{"compound": "tantalum molybdenum selenide TaMoSe4", "space_group": "#187", "system": "neutral Mo vacancy (V_{Mo}), relative to the pure elements, supercell of 24 atoms", "method": "rev-vdW-DF2", "E_f [eV]": 5.05}
{"compound": "Zn5STe4", "space_group": "#160", "system": "Sb substituting for Zn (Sb_{Zn}) (site 2 of 5), site fraction 1/20", "method": "r2SCAN", "a-axis lattice constant [angstrom]": 4.267, "lattice parameter c [angstrom]": 51.85, "⟨d⟩ from the doped site to its 4 NNs [angstrom]": 2.886, "relative change in volume per atom [%]": 2.005}
{"compound": "rutile-type ZrO2", "method": "MACE-MPA-0 (machine-learned potential)", "formation energy [eV/atom]": -3.48, "experimental value": "ZrO2 (α, monoclinic, P21/c): formation enthalpy -263.04 kcal/mol (single crystal, 298.15 K)"}
{"compound": "tantalum vanadium nitride TaVN2", "space_group": "#143", "method": "r2SCAN", "D(E) averaged from about 0.4 eV below to about 0.4 eV above EF [states/eV per atom]": 0.281}
{"compound": "BiSbSeTe2", "space_group": "#8", "method": "PBE+D3(BJ)", "a-axis lattice constant [angstrom]": 7.356, "lattice parameter b [angstrom]": 4.247, "lattice parameter c [angstrom]": 19.77}
{"compound": "InS", "space_group": "P-6m2", "system": "sheet, 3 layers", "method": "PBE+D3(BJ)", "cleaving energy [J m⁻²]": 0.30}
{"compound": "HfTa2C3", "space_group": "Immm", "method": "r2SCAN", "formation energy [eV/atom]": -0.90}
{"compound": "MoReS2Te2", "space_group": "#44", "method": "PBEsol", "remark": "doubtful: the average over energy may be far from the value at the Fermi level itself, and can even change the other way", "D(E) averaged from about 0.4 eV below to about 0.4 eV above EF [states/eV per atom]": 0.397}
{"compound": "Na4Mg2Se3S", "space_group": "Fmm2", "method": "PBEsol", "avg. distance from S to its 6 NNs [angstrom]": 2.687}
{"compound": "TiSnS2Se2", "space_group": "P2/m", "system": "sheet, 1 layer", "method": "LDA", "work function φ [eV]": 5.97}
{"compound": "scandium gallium aluminum phosphide ScGaAl2P4", "space_group": "#123", "system": "(110) slab, 10.3 Å thick film", "method": "LDA", "work function φ [eV]": 4.95}
{"compound": "NbMo", "space_group": "Cmmm", "system": "(100) surface, 9.7 Å film", "method": "PBE", "⟨dNN⟩ [angstrom]": 2.706, "height difference between the highest and lowest nuclei in the film [angstrom]": 7.995, "min. internuclear distance [angstrom]": 2.641}
{"compound": "Al4Sb3P", "space_group": "P-43m", "method": "HSE06", "remark": "doubtful: it includes the strain energy of another functional's geometry", "E_mix (ref. AlSb and AlP, both F-43m) [meV atom⁻¹]": 50.92}
{"compound": "intermetallic Mn2Fe2Ni3Pt9", "space_group": "#139", "method": "PET-OMat-S (machine-learned potential)", "B0 [GPa]": 159}
{"compound": "magnesium cadmium zinc sulfide Mg2CdZnS4", "space_group": "#6", "system": "Sb substituting for S (Sb_{S}) (next to 3 Mg and 1 Zn), site fraction 1/16", "method": "PBEsol", "a-axis lattice constant [angstrom]": 6.981, "lattice parameter b [angstrom]": 3.992, "lattice parameter c [angstrom]": 6.997, "⟨d⟩ from the doped site to its 4 NNs [angstrom]": 2.708, "relative change in volume per atom [%]": 2.409}
{"compound": "iron germanide Fe3Ge", "space_group": "#221", "method": "PBEsol", "D(E) averaged from about 0.2 eV below to about 0.2 eV above EF [states/eV per atom]": 0.752, "spin polarization near the Fermi level [%]": -62.54, "maximum site-projected spin moment [Bohr magnetons]": 2.103, "experimental value": "ordered moment 2.2 μB (for Fe, magnetization and Mossbauer spectroscopy)"}